Computed values

According to HSE06, Ti2HgBr4 [C2/m] has a calculated smallest direct gap of 0.780 eV.
At the OFR2 level, a neutral Pd vacancy (site 4 of 5) in ScPd14Zn [P4/mmm] (32-atom cell, from the pure elements) (remark: doubtful: it includes the strain energy of another functional's geometry) shows a defect formation energy of 1.3 eV.
At the PBEsol level, a neutral lanthanum monovacancy (VLa) in La2NiIn10 [I4/mmm] (supercell size: 26 atoms, reference: pure elements) (remark: doubtful) shows a defect formation energy of 2.1 eV.
According to vdW-DF-cx, a neutral Se vacancy (site 6 of 7) in W3MoSSe7 [Pm] (24-atom cell, from the pure elements) (remark: doubtful: it includes the strain energy of another functional's geometry) has a defect formation energy of 3.2 eV.
At the PBEsol level, Ti3Rh4Ni [P4/mmm] (remark: doubtful: the average over energy may be far from the value at the Fermi level itself, and can even change the other way) shows a density of states within about 0.4 eV of the Fermi level of 0.882 states/eV per atom.
At the PBEsol level, a sheet of IrNi3Se8 [P-3m1] (1 layer) shows a density of states within about 0.2 eV of the Fermi level of 0.596 states/eV per atom.
According to LDA, a sheet of TlNbOBr4 [C2] (2 layers) has an electron affinity of 5.7 eV.
At the r2SCAN level, a neutral rhodium-on-tantalum antisite defect (RhTa) (next to 6 Pt, 2 Rh and 4 Ta) in Ta6RhPt5 [Immm] (simulation box of 36 atoms) shows a density of states within about 0.4 eV of the Fermi level of 0.571 states/eV per atom.
According to optB88-vdW, HfPd4Al3 [R-3m] has a density of states within about 0.4 eV of the Fermi level of 0.458 states/eV per atom.
According to HISS, the (11-20) face of InAlO3 [R3c] (10.3 Å thin film) has an electron affinity of 3.8 eV.
According to r2SCAN, the (101) surface of alpha-cristobalite GeO2 [P41212] (8.2 Å film) has a surface energy of 0.7 J/m2.
At the PBEsol level, the (100) face of SrAu2Zn2 [I4/mmm] (4.2 Å thin film) (remark: doubtful: the k-mesh, or the interpolation on it, may be too coarse) shows a work function of 3.5 eV.
At the r2SCAN+rVV10 level, a neutral tellurium monovacancy (VTe) (next to 3 Co and 2 Nb) in NbCo2Te3 [P2_1/m] (supercell size: 24 atoms, reference: pure elements) shows a defect formation energy of 2.7 eV.
According to PET-OMAD-S (machine-learned potential), the (110) surface of Ru2IrSi3 [P4/mmm] (10.4 Å film) has a surface energy of 1.2 J/m2.
According to HSE06, Fe5B2 [Cmmm] has a density of states within about 0.2 eV of the Fermi level of 0.279 states/eV per atom, a spin polarisation near the Fermi level of -18.77 % and a largest spin moment on one atom of 3.095 μB.
According to r2SCAN-L, a neutral calcium monovacancy (VCa) (14-fold site) in Ca3Au4Sn [R-3m] (simulation box of 32 atoms) has a density of states within about 0.4 eV of the Fermi level of 0.362 states/eV per atom.
At the MS-PBEl level, antifluorite Mg2Si shows a calculated band gap of 0.4 eV. When it is measured, the band gap is 0.77 eV (extrapolated to 0 K).
According to HSE06, zirconium-site cobalt (CoZr) in ZrS3 [P2_1/m] (1 out of 8) (remark: doubtful) has a calculated widest gap near the Fermi level of 0.759 eV. In the lab, undoped ZrS3 (monoclinic, P21/m) shows an optical gap of 2.17 eV (single crystal, optical transmission).
According to r2SCAN, a neutral Ti vacancy (site 2 of 2) in Ti3NbPt12 [P4/mmm] (32-atom cell) has a density of states within about 0.4 eV of the Fermi level of 0.481 states/eV per atom.
According to PBEsol+D3(BJ), CdAl4AsP3S [Pm] has a calculated band gap of 1.4 eV.
According to PET-OMat-S (machine-learned potential), Sc3Ir2NiSn3 [P-62m] has a bulk modulus of 119 GPa.
At the r2SCAN+rVV10+SOC level, a sheet of BiAs3S6 [P21/m] (2 layers) shows a calculated smallest direct gap of 1.013 eV.
According to MACE-MPA-0 (machine-learned potential), a neutral K vacancy (next to 1 Cl and 5 H) in K4H3Cl [Cmmm] (48-atom cell, from the pure elements) has a defect formation energy of 0.7 eV.
At the r2SCAN level, Zr3Pt3ZnAl2 [Amm2] shows an energy of formation of -1.1 eV/atom.
At the PET-OMat-S (machine-learned potential) level, a neutral barium monovacancy (VBa) in NaBaIrH6 [F-43m] (supercell size: 72 atoms, reference: pure elements) shows a defect formation energy of 3.4 eV.
At the SevenNet-0 (machine-learned potential) level, CaIrAl5Ga [P4mm] shows a shear modulus (Hill average) of 20.65 GPa, a Young's modulus (Hill average) of 57.17 GPa, a highest zone-centre vibration of the computed cell of 349.5 cm⁻¹, an energy of mixing from CaIrGa6 and CaIrAl6 in the P4/mmm structure of -63.54 meV/atom, a Poisson's ratio (Hill average) of 0.384 and a longitudinal speed of sound in a polycrystal of 4.837 km/s.
According to rVV10, a neutral tin monovacancy (VSn) (site 2 of 6) in CdSn6ZnO8 [Pm] (simulation box of 32 atoms) has a density of states within about 0.4 eV of the Fermi level of 0.145 states/eV per atom.
At the r2SCAN level, IrNiCu2Al4 [Cmm2] shows a lattice constant a of 5.145 Å, a lattice constant b of 7.823 Å and a lattice constant c of 5.145 Å.
At the MACE-MPA-0 (machine-learned potential) level, a neutral Si vacancy in CaIr2Si [I41/amd] (32-atom cell, from the pure elements) shows a defect formation energy of 4.0 eV.
According to TM, Sr2AgSbO6 [I4/m] has a volume of 13 Å³/atom.
According to PBEsol, the (100) surface of PrTiGe [P4/nmm] (4.0 Å film) (remark: doubtful) has a density of states within about 0.2 eV of the Fermi level of 3.375 states/eV per atom.
At the HSE06 level, Na2ZnSnTe4 [I-4] shows a calculated widest gap near the Fermi level of 2.023 eV and a calculated gap between filled and empty levels of 2.023 eV.